DFT results

formula & symmetry & case & method & remark & result & experiment \\
\hline
GeAsSe & Pnna, #52 & - & r2SCAN+rVV10 & doubtful: it includes the strain energy of another functional's geometry & formation energy -0.20 eV per atom & - \\
HfTa$_{7}$C$_{5}$ & R3m, #160 & - & r2SCAN & doubtful: it includes the strain energy of another functional's geometry & formation energy -0.70 eV per atom & - \\
HgPBr & Cm, #8 & atomically thin sheet, 1L nanosheet & PBE+D3(BJ) & doubtful & density of states within about 0.2 eV of the Fermi level 0.061 states/eV per atom & - \\
NaCd & Pmmn, #59 & (010)-oriented surface, d$_{slab}$ = 7.8 Å & LDA & doubtful & density of states within about 0.2 eV of the Fermi level 0.380 states/eV per atom & - \\
Pb3SeTe2 & P-3m1 & - & MACE-MPA-0 (machine-learned potential) & - & volume 33.6 Å³ per atom & - \\
MgMnO3 & R-3 & - & r2SCAN & - & largest spin moment on one atom 2.804 μB & ordered moment 2.527 μB (for Mn, 3 K, powder neutron diffraction) \\
M'-YTaO$_{4}$ & - & (010)-oriented surface, d$_{slab}$ = 10.8 Å & SevenNet-0+D3(BJ) (machine-learned potential) & - & surface energy 0.95 J/m² & - \\
W4Se5S3 & Cm & neutral S vacancy (site 1 of 3), 24-atom cell, from the pure elements & SevenNet-l3i5+D3(BJ) (machine-learned potential) & - & formation energy 3.14 eV & - \\
fcc Cu & - & substitutional Pd dopant (PdCu), 1 out of 27 & LDA & - & density of states within about 0.4 eV of the Fermi level 0.257 states/eV per atom & - \\
GeSiN$_{2}$O & P2$_{1}$, #4 & (001)-oriented surface, d$_{slab}$ = 9.6 Å & WC & - & ionization energy 6.41 eV & - \\
GeSiO$_{4}$ & P$\bar{4}$2$_{1}$m, #113 & neutral Si-on-Ge antisite defect (SiGe), 24 atoms per supercell & PBEsol & - & mean outward shift of the defect site's first shell of neighbours -0.066 Å; largest shift of a host atom 0.084 Å & - \\
Ba$_{3}$CaRu$_{2}$O$_{9}$ & P$\bar{3}$m1, #164 & neutral missing Ba atom (VBa) (site 2 of 2), 30 atoms per supercell, pure elements as reference & r2SCAN & doubtful: it includes the strain energy of another functional's geometry & formation energy 7.42 eV & - \\